{"formula": "LiAlSiS4", "sg": "Pc", "xc": "r2SCAN+rVV10", "volume [Å³ per atom]": 20.8}
{"formula": "HfNS", "sg": "P-3m1", "xc": "r2SCAN", "formation enthalpy [eV per atom]": -1.51}
{"formula": "SrCuH3", "sg": "Pm-3m", "xc": "r2SCAN", "formation enthalpy [eV per atom]": -0.37}
{"formula": "Rb2LiAlF6", "sg": "Fm-3m", "xc": "r2SCAN+rVV10", "formation enthalpy [eV per atom]": -3.50}
{"formula": "Lu2AgAuTe4", "sg": "P21", "case": "gap: HSE06, wavelength: 589, thickness: 500", "xc": "an independent-particle absorption spectrum with spin-orbit coupling (PBE, with HSE06's shift)", "calculated blueshift of the optical absorption onset from the electronic band gap, spin–orbit effects included [eV]": 0.46, "difference in optical absorption threshold between polarizations including spin-orbit interaction [eV]": 0.05, "optical absorption coefficient at 589 nm including spin-orbit coupling [per μm]": 5.33, "upper limit of solar power conversion efficiency (PCE) for a 500 nm film with SOC included [%]": 21.4, "refractive index at 589 nm including spin-orbit coupling": 4.00, "birefringence at 589 nm with SOC": 0.567}
{"formula": "La2Mn2SiO7", "sg": "P-421m", "case": "double counting: following, kelvin: 600", "xc": "PBEsol+DMFT at 600 K", "DMFT magnetic-ion character of the band-edge states (lesser of the two edge values, 0 if there is no gap or a broad band defines it) [%]": 39}
{"formula": "YCoGa5", "sg": "P4/mmm", "case": "compare: unasked", "experimental value": "band gap 0 eV (a metal, no gap)", "xc": "PBE", "Eg (PBE) [eV]": 0.00}
{"formula": "Lu2MgB4O10", "sg": "P21/c", "xc": "r2SCAN", "volume [Å³ per atom]": 8.8}
{"formula": "K4HgAs2", "sg": "R-3m", "xc": "r2SCAN+rVV10", "calculated density [g cm⁻³]": 3.23, "atomisation energy per atom [eV per atom]": 2.06}
{"formula": "Mn7O4F6", "sg": "I-4m2", "xc": "r2SCAN+U", "calculated density [g cm⁻³]": 4.45, "energy relative to the most stable decomposition products [meV atom⁻¹]": 58}
{"formula": "Tl3AsS4", "sg": "I-43m", "xc": "r2SCAN+rVV10", "net spin moment [μB/atom]": 0.00}
{"formula": "Ba3CaSi2O8", "sg": "P-3m1", "xc": "r2SCAN", "calculated density [g cm⁻³]": 4.95, "energy relative to the most stable decomposition products [meV atom⁻¹]": -9, "atomisation energy per atom [eV per atom]": 6.16}
{"formula": "SiO(SO4)", "sg": "I422", "case": "start: r²SCAN", "xc": "G0W0 from r2SCAN", "lowest direct Eg^QP (G0W0 from r2SCAN) [eV]": 10.05, "energy of the minimum direct gap above Eg in r²SCAN-based G₀W₀ [eV]": 0.00}
{"formula": "PbYCl5", "sg": "P21/c", "xc": "r2SCAN+rVV10", "volume [Å³ per atom]": 25.0}
{"formula": "CaCdSi2O4(OH)4", "sg": "P1", "xc": "PBEsol, on the structure from r2SCAN+rVV10, of the electrons alone", "refractive index calculated with the PBEsol functional": 1.781, "PBEsol birefringence": 0.015}
{"formula": "Sr3(VO)2(AsO4)4", "sg": "P1", "xc": "r2SCAN+U", "net spin moment [μB/atom]": 0.00}